First-principles data

At the DFT (PBEsol) level, C54 TiSi2 (No. 70) shows a volume per atom of 13.8 Å³/atom. In experiments on it, the volume is 14.14 Å³/atom (diffraction).
At the r2SCANh level, Ba8ZnSn7O16 (Cm) shows a volume per atom of 19.9 Å³/atom.